ordered Hf0.5Zr0.5Ge (space group Pmc21, #26), 2 + 2 superlattice / optB88-vdW (remark: doubtful: it includes the strain energy of another functional's geometry) / formation energy from the elements -0.65 eV/atom
chalcopyrite copper thiogallate / PBEsol / mean atomic volume 18.3 Å³/atom; vs expt.: volume 18.75 Å³/atom (diffraction)
chalcopyrite MgGeSb2 / SG4 / harmonic mean of the directional hole effective masses 0.073 mₑ
Sc4FeCo (space group I422, #97) / rVV10 / density of states N(E) averaged over approximately E_F ± 0.4 eV 1.180 states/eV per atom
ordered ZnS0.5Se0.5 (space group I-42d, #122) / r2SCAN / mean atomic volume 21.1 Å³/atom
Ca2VO3 (space group P-3m1, #164) / RPA@r2SCAN (remark: not the ground state) / formation energy from the elements -2.78 eV/atom
boron monoselenide, free-standing 2D crystal, two layers, parallel, Se over B / r2SCAN+rVV10 / conduction band minimum below the vacuum level 3.05 eV
Au2In2Bi (space group P-3m1, #164) / PBEsol / density of states N(E) averaged over approximately E_F ± 0.4 eV 0.407 states/eV per atom
Ti2Nb2MoCo3 (space group P4/mmm, #123), 4 + 4 superlattice / PBEsol / formation energy from the elements -0.19 eV/atom
TaNbPt2Se6Te2 (space group P3m1, #156), 1 + 1 superlattice / WC / density of states N(E) averaged over approximately E_F ± 0.4 eV 0.366 states/eV per atom
RuCo (space group Pmma) / LDA / calculated band gap E_g 0.00 eV
Pt3Rh3Mg4In2 (space group P4/mmm, #123), 1 + 1 superlattice / PET-OMat-S (machine-learned potential) / elastic modulus C44 77.48 GPa / VRH Poisson's ratio 0.316 / v_L (polycrystal) 4.316 km/s / S-wave velocity of the polycrystalline material 2.241 km/s / θ_D from elastic constants 295.1 K
W2HfVS8 (space group Pmm2, #25), 1 + 1 superlattice / r2SCAN+D3(BJ) / formation energy from the elements -1.08 eV/atom
RbScS2 (space group R3m, #160) / HSE06+BSE / ground-state direct-exciton binding energy 0.504 eV / excitation energy of the lowest-lying bright excitonic state 3.051 eV / refractive index at λ = 589 nm from the Bethe–Salpeter equation 2.594
SrPt2SnSi (space group P4/nmm, #129) / PET-MAD-S 1.6 (machine-learned potential) / G_VRH 35.79 GPa / Hill-averaged Young's modulus 96.52 GPa / elastic modulus C11 159.5 GPa / elastic modulus C12 61.36 GPa / elastic modulus C13 90.15 GPa / elastic modulus C33 156.1 GPa
BaGa3Si (space group I4mm) / optB88-vdW / density of states N(E) averaged over approximately E_F ± 0.4 eV 0.268 states/eV per atom
ordered Mo0.25W0.75 (space group Immm, #71) / HSE06 / formation energy from the elements 0.00 eV/atom
cubic BaZrO3 (space group Pm-3m) / HSE06 / calculated band gap E_g 4.71 eV; vs expt.: band gap 4.8 eV (cubic perovskite, powder, UV-visible spectroscopy)
potassium chloroaurate (space group C2/c, #15) / LAK (remark: doubtful: it includes the strain energy of another functional's geometry) / formation energy from the elements -1.18 eV/atom; vs expt.: KAuCl4 (P21/c): formation enthalpy -609 kJ/mol (isoperibol solution calorimetry)
BaS3 (space group Aea2) / HSE06 / mean atomic volume 28.8 Å³/atom; vs expt.: BaS3 (P21212): volume 24.16 Å³/atom (diffraction)
molybdenum diarsenide (space group C2/m, #12) / MACE-MPA-0 (machine-learned potential) / mean atomic volume 17.1 Å³/atom; vs expt.: MoAs2 (C2): volume 16.77 Å³/atom (diffraction)
Ba2CPNIBr (space group Pm, #6), 2 + 2 superlattice / PBEsol / median optical transition energy 6.035 eV
Ta6WIr5 (space group Cmmm) / LDA / density of states N(E) averaged over approximately E_F ± 0.4 eV 0.917 states/eV per atom
BaSiGe (space group P2/c, #13), 2 + 2 superlattice / LDA / density of states N(E) averaged over approximately E_F ± 0.4 eV 0.262 states/eV per atom